DFT results

Within revTPSS, a neutral missing Te atom (v_Te) (site 1 of 3) in ordered Bi2Se1.5Te1.5 (space group No. 8) (periodic cell with 30 atoms) is found to have a calculated widest DOS gap near the Fermi level E_F of 0.227 eV and a calculated gap between the highest occupied and lowest unoccupied levels of 0.227 eV. β-TaNO (space group P21/c) was studied in DFT-PBEsol, where its calculated widest DOS gap near the Fermi level E_F equals 1.906 eV and its calculated gap between the highest occupied and lowest unoccupied levels equals 1.906 eV. Experiment gives it a band gap of 2.5 eV (approximate value). Within HSE06@PBE, a neutral Si-on-Sn antisite (Si_Sn) in Sn2GeSiO8 (space group No. 12) (periodic cell with 36 atoms) is found to have a calculated widest DOS gap near the Fermi level E_F of 2.723 eV and a calculated gap between the highest occupied and lowest unoccupied levels of 2.723 eV. A neutral missing Zr atom (v_Zr) in ordered Hf0.5Zr0.5O2 (space group No. 115) (periodic cell with 24 atoms) was studied in HSE06@PBE, where its calculated widest DOS gap near the Fermi level E_F equals 3.230 eV, its calculated gap between the highest occupied and lowest unoccupied levels equals 1.588 eV, its net spin magnetic moment per cell equals 4 μB and its highest spin magnetic moment among all atomic sites equals 0.408 μB. Within r2SCAN+D3(BJ), a neutral S-on-W antisite (S_W) (next to 6 S) in ordered WS1.5Se0.5 (space group No. 156) (periodic cell with 24 atoms) (remark: doubtful: the moment doesn't fit the electron count, so bands are partly filled on this k-mesh) is found to have a calculated widest DOS gap near the Fermi level E_F of 0.216 eV and a calculated gap between the highest occupied and lowest unoccupied levels of 0.000 eV. Within HSE06+D3(BJ), ordered Cd0.25Zn0.75O (space group No. 156) is found to have a calculated widest DOS gap near the Fermi level E_F of 1.649 eV and a calculated gap between the highest occupied and lowest unoccupied levels of 1.649 eV. When Cd0.25Zn0.75O (alloy, P63mc) is measured, the band gap is 2.46 eV (film, near-band-edge luminescence). Within r2SCAN+D3(BJ), W2Mo2SSe7 (space group No. 156) is found to have a calculated widest DOS gap near the Fermi level E_F of 0.891 eV and a calculated gap between the highest occupied and lowest unoccupied levels of 0.891 eV. Within HSE06@PBE, a neutral S vacancy (site 3 of 3) in Mo4Se5S3 (space group Cm) (24-atom cell) is found to have a calculated widest DOS gap near the Fermi level E_F of 0.733 eV and a calculated gap between the highest occupied and lowest unoccupied levels of 0.733 eV. In substituting for Sn in KLiSnN2 (space group P-4m2) (25% In) was studied in DFT-PBEsol (remark: doubtful: the cells may be in different spin or electronic states, so their differences needn't come from the stated change), where its calculated widest DOS gap near the Fermi level E_F equals 0.581 eV and its calculated gap between the highest occupied and lowest unoccupied levels equals 0.000 eV. Within DFT-PBEsol, In on the Zn site (In_Zn) (next to 1 S and 3 Te) in Mg2Zn4S3Te3 (space group No. 8) (1 of 12 replaced) is found to have a calculated widest DOS gap near the Fermi level E_F of 0.709 eV and a calculated gap between the highest occupied and lowest unoccupied levels of 0.000 eV. An atomically thin sheet of ordered AlSe0.5S0.5 was studied in r2SCAN+D3(BJ), where its calculated widest DOS gap near the Fermi level E_F equals 2.410 eV and its calculated gap between the highest occupied and lowest unoccupied levels equals 2.410 eV. Mg2Si (space group Fm-3m) was studied in r2SCAN+D4, where its calculated widest DOS gap near the Fermi level E_F equals 0.434 eV and its calculated gap between the highest occupied and lowest unoccupied levels equals 0.434 eV. When Mg2Si (Fm-3m) is measured, the band gap is 0.77 eV (antifluorite, 0 K, indirect). K2TiF6 (space group No. 164) was studied in DFT-PBEsol, where its calculated widest DOS gap near the Fermi level E_F equals 5.010 eV and its calculated gap between the highest occupied and lowest unoccupied levels equals 5.010 eV. Within DFT-PBEsol, P on the Se site (P_Se) (site 2 of 2) in Cd3Se2Te (space group No. 156) (doped with 12.5% phosphorus) is found to have a calculated widest DOS gap near the Fermi level E_F of 0.279 eV and a calculated gap between the highest occupied and lowest unoccupied levels of 0.000 eV. A neutral missing Zn atom (v_Zn) (site 1 of 2) in MgCd2Zn2Te5 (space group No. 8) (periodic cell with 30 atoms) was studied in DFT-PBEsol (remark: doubtful), where its calculated widest DOS gap near the Fermi level E_F equals 0.791 eV. A neutral Al-on-In antisite (Al_In) (site 2 of 2) in In2GaAlP4 (space group No. 160) (periodic cell with 32 atoms) was studied in DFT (r2SCAN), where its calculated widest DOS gap near the Fermi level E_F equals 1.350 eV and its calculated gap between the highest occupied and lowest unoccupied levels equals 1.350 eV. Experimentally, undoped Al0.25Ga0.25In0.5P (alloy, F-43m) has a band gap of 2.25 eV (disordered alloy, at direct-indirect crossover composition). Within hybrid DFT (HSE06), Sc2InGaO6 (space group R3) is found to have a calculated widest DOS gap near the Fermi level E_F of 4.610 eV and a calculated gap between the highest occupied and lowest unoccupied levels of 4.610 eV. Within DFT (r2SCAN), As on the Te site (As_Te) (next to 1 Bi and 2 Sb) in a sheet of Bi2Sb2SeTe5 (doped with 20% arsenic) is found to have a calculated widest DOS gap near the Fermi level E_F of 0.887 eV and a calculated gap between the highest occupied and lowest unoccupied levels of 0.000 eV. Neutral interstitial Cu (Cu_i) in α-cristobalite SiO2 (space group No. 92) (periodic cell with 24 atoms) was studied in PBE+D4, where its calculated widest DOS gap near the Fermi level E_F equals 1.584 eV and its calculated gap between the highest occupied and lowest unoccupied levels equals 0.000 eV. Experiment gives undoped SiO2 (α-quartz, P3121) a band gap of 8.9 eV. Pb on the Li site (Pb_Li) in LiAuO (space group No. 139) (doped with 25% lead) was studied in RPBE, where its calculated widest DOS gap near the Fermi level E_F equals 0.823 eV and its calculated gap between the highest occupied and lowest unoccupied levels equals 0.000 eV. Within DFT (LDA), neutral interstitial O (O_i) in neighborite (NaMgF3) (periodic cell with 40 atoms) is found to have a calculated widest DOS gap near the Fermi level E_F of 3.412 eV and a calculated gap between the highest occupied and lowest unoccupied levels of 3.412 eV. Within DFT-PBEsol, BaAg2S2 (space group No. 164) is found to have a calculated widest DOS gap near the Fermi level E_F of 0.881 eV and a calculated gap between the highest occupied and lowest unoccupied levels of 0.881 eV. Within mBJ, Y2ScInN4 (space group No. 119) is found to have a calculated widest DOS gap near the Fermi level E_F of 1.626 eV and a calculated gap between the highest occupied and lowest unoccupied levels of 1.626 eV. Within PBE+D3(BJ), argutite (GeO2) (with -2% equibiaxial strain applied parallel to (001)) is found to have a calculated widest DOS gap near the Fermi level E_F of 1.654 eV and a calculated gap between the highest occupied and lowest unoccupied levels of 1.654 eV. Experiment gives unstrained GeO2 (rutile, P42/mnm) a band gap of 4.6 eV. Ce on the Si site (Ce_Si) in willemite-II Si3N4 (space group No. 220) (1 of 12 replaced) was studied in DFT-PBEsol, where its calculated widest DOS gap near the Fermi level E_F equals 1.377 eV and its calculated gap between the highest occupied and lowest unoccupied levels equals 1.377 eV. Experimentally, undoped Si3N4 (Fd-3m) has a band gap of 5.05 eV. CdHgZnTe3 (space group No. 156) (ε_biaxial = -2.4%, strain plane (0001) in the ordered-cell basis) was studied in HSE06@PBE, where its calculated widest DOS gap near the Fermi level E_F equals 0.898 eV and its calculated gap between the highest occupied and lowest unoccupied levels equals 0.898 eV. defect chalcopyrite ZnGa2Te4 was studied in PBE0@PBE, where its calculated widest DOS gap near the Fermi level E_F equals 2.342 eV and its calculated gap between the highest occupied and lowest unoccupied levels equals 2.342 eV. Experiment gives it a band gap of 1.35 eV (defect chalcopyrite, 298 K, structure assignment uncertain). SnGe2SiO8 (space group No. 5) was studied in HSE06@PBE, where its calculated widest DOS gap near the Fermi level E_F equals 4.754 eV and its calculated gap between the highest occupied and lowest unoccupied levels equals 4.754 eV. Within revTPSS, As on the S site (As_S) in CdS (space group No. 119) (-0.5% (001) epitaxial strain, dopant fraction 1/16) is found to have a calculated widest DOS gap near the Fermi level E_F of 0.872 eV and a calculated gap between the highest occupied and lowest unoccupied levels of 0.000 eV. In experiments on undoped CdS (P63mc), the band gap is 2.42 eV. A neutral missing S atom (v_S) in La2O2S (space group No. 12) ((10-10)-oriented, in-plane biaxial strain of +1.2%, supercell size 30 atoms) was studied in HSE06@PBE, where its calculated widest DOS gap near the Fermi level E_F equals 3.204 eV and its calculated gap between the highest occupied and lowest unoccupied levels equals 1.070 eV. Within hybrid DFT (HSE06), In on the Zn site (In_Zn) in ordered ZnSe0.25S0.75 (space group No. 215) (1 of 16 replaced) is found to have a calculated widest DOS gap near the Fermi level E_F of 1.811 eV, a calculated gap between the highest occupied and lowest unoccupied levels of 0.282 eV, a net spin magnetic moment per cell of 1 μB and a highest spin magnetic moment among all atomic sites of 0.181 μB. Cs2SnBr3I3 (space group No. 42) was studied in PBE+D3(BJ), where its calculated widest DOS gap near the Fermi level E_F equals 2.438 eV and its calculated gap between the highest occupied and lowest unoccupied levels equals 0.518 eV. In experiments on Cs2SnBr3I3 (cubic, Fm-3m), the band gap is 1.43 eV.